U2Pd2Sn (P4/mbm): theory against experiment

Lattice constant c
- calculated, DFT (PBEsol): 3.815 Å
- experiment: 3.785 Å (X-ray diffraction)

Band gap
- calculated, PBEsol+SOC: 0.00 eV
- calculated, HSE12: 0.00 eV
- calculated, DFT-LDA: 0.00 eV
- calculated, MS-PBEl: 0.00 eV
- calculated, BLYP: 0.00 eV
- calculated, DFT (PBEsol): 0.00 eV
- calculated, GAM: 0.00 eV
- calculated, r2SCAN meta-GGA: 0.00 eV
- calculated, HSE06 hybrid DFT: 0.00 eV
- experiment: 0 eV (a metal, no gap)

Lattice constant a
- calculated, DFT (PBEsol): 7.43 Å
- experiment: 7.603 Å (X-ray diffraction)